DFT results

[PET-OMAD-S (machine-learned potential)] Ta5P6 [P63/mcm, #193] (remark: without LO-TO splitting): maximum zone-center phonon frequency (no LO-TO splitting) = 423 cm⁻¹
[GGA-PBE] AlB2-type MgB2 [P6/mmm, #191], uniaxial ε_[1-100] = +4.5%, ε_⊥ = 0 (remark: without LO-TO splitting): maximum zone-center phonon frequency (no LO-TO splitting) = 675 cm⁻¹
[GGA-PBEsol] ZrTi3S8 [P-4m2] (remark: without LO-TO splitting): maximum zone-center phonon frequency (no LO-TO splitting) = 383 cm⁻¹
[PET-OMat-S (machine-learned potential)] Cd3MnS4 [Amm2, #38] (remark: without LO-TO splitting): maximum zone-center phonon frequency (no LO-TO splitting) = 283 cm⁻¹
[PBE+D3(BJ)] beta-InSe [P63/mmc, #194], (0001)-plane biaxial strain: -3% (remark: without LO-TO splitting): maximum zone-center phonon frequency (no LO-TO splitting) = 235 cm⁻¹ [experiment: unstrained InSe (P63/mmc): highest zone-centre phonon = 226.7 cm⁻¹ (single crystal, Raman)]
[PET-OMAD-S (machine-learned potential)] LaGaSe3 [Imma, #74] (remark: without LO-TO splitting): maximum zone-center phonon frequency (no LO-TO splitting) = 213 cm⁻¹
[PET-MAD-S 1.6 (machine-learned potential)] Li2AgHF2 [P-3m1, #164] (remark: without LO-TO splitting): maximum zone-center phonon frequency (no LO-TO splitting) = 1010 cm⁻¹
[MEAM (force field)] TiN, -1% axial strain in the [001] direction (remark: without LO-TO splitting): maximum zone-center phonon frequency (no LO-TO splitting) = 579 cm⁻¹
[PBE+D3] Zn2STe [R3m, #160], +1.6% (0001) biaxial strain, out-of-plane dimension fixed (remark: without LO-TO splitting): maximum zone-center phonon frequency (no LO-TO splitting) = 298 cm⁻¹
[MACE-MPA-0 (machine-learned potential)] Ga4C [R-3m, #166] (remark: without LO-TO splitting): maximum zone-center phonon frequency (no LO-TO splitting) = 1408 cm⁻¹
[GGA-PBE] cubic ZrO2, at 1.5 gigapascals (remark: without LO-TO splitting): maximum zone-center phonon frequency (no LO-TO splitting) = 554 cm⁻¹ [experiment: ZrO2 (monoclinic, P21/c) at ambient pressure: highest zone-centre phonon = 753 cm⁻¹ (powder, Raman spectroscopy)]
[PET-MAD-S 1.6 (machine-learned potential)] GeScSbS4 [I-4m2, #119] (remark: without LO-TO splitting): maximum zone-center phonon frequency (no LO-TO splitting) = 307 cm⁻¹
[PET-OMAD-S (machine-learned potential)] HfZrW2S8 [C2/m] (remark: without LO-TO splitting): maximum zone-center phonon frequency (no LO-TO splitting) = 359 cm⁻¹
[MACE-MPA-0 (machine-learned potential)] NaSn3 [Pm-3m], -1.2% uniaxial strain along [001] (remark: without LO-TO splitting): maximum zone-center phonon frequency (no LO-TO splitting) = 153 cm⁻¹
[r²SCAN] YNbO4 [P-4m2, #115] (remark: without LO-TO splitting): maximum zone-center phonon frequency (no LO-TO splitting) = 659 cm⁻¹ [experiment: YNbO4 (M fergusonite (monoclinic), C2/c): highest zone-centre phonon = 832 cm⁻¹ (Raman-active modes only, Raman spectroscopy)]
[PET-OMAD-S (machine-learned potential)] Ca4Ag2PbBi [R-3m] (remark: without LO-TO splitting): maximum zone-center phonon frequency (no LO-TO splitting) = 176 cm⁻¹
[GGA-PBEsol] MnFePtNi [P4mm, #99] (remark: without LO-TO splitting): maximum zone-center phonon frequency (no LO-TO splitting) = 266 cm⁻¹
[PET-OMat-S+D3(BJ) (machine-learned potential)] ScCuTe2 [P3m1, #156], -1% axial strain in the [11-20] direction (remark: without LO-TO splitting): maximum zone-center phonon frequency (no LO-TO splitting) = 237 cm⁻¹
[GGA-PBE] BaHfS3 [P3m1, #156] (remark: without LO-TO splitting): maximum zone-center phonon frequency (no LO-TO splitting) = 359 cm⁻¹
[PET-OMAD-S (machine-learned potential)] HgGaAlTe4 [I-4, #82] (remark: without LO-TO splitting): maximum zone-center phonon frequency (no LO-TO splitting) = 326 cm⁻¹
[EAM (force field)] B2 CoAl [Pm-3m], +2% biaxial strain in the (001) plane, other dimensions held (remark: without LO-TO splitting): maximum zone-center phonon frequency (no LO-TO splitting) = 265 cm⁻¹
[SevenNet-l3i5 (machine-learned potential)] Sr5Hg4Al [P4/mmm, #123] (remark: without LO-TO splitting): maximum zone-center phonon frequency (no LO-TO splitting) = 130 cm⁻¹
[GGA-PBEsol] rock-salt NaH, (001)-plane biaxial strain: -0.75% (remark: without LO-TO splitting): maximum zone-center phonon frequency (no LO-TO splitting) = 545 cm⁻¹ [experiment: unstrained NaH (Fm-3m): highest zone-centre phonon = 500.3 cm⁻¹ (powder, zone-centre TO phonon)]
[PET-OMat-S (machine-learned potential)] ScAs [Fm-3m, #225], keeping the ScP lattice (remark: without LO-TO splitting): maximum zone-center phonon frequency (no LO-TO splitting) = 267 cm⁻¹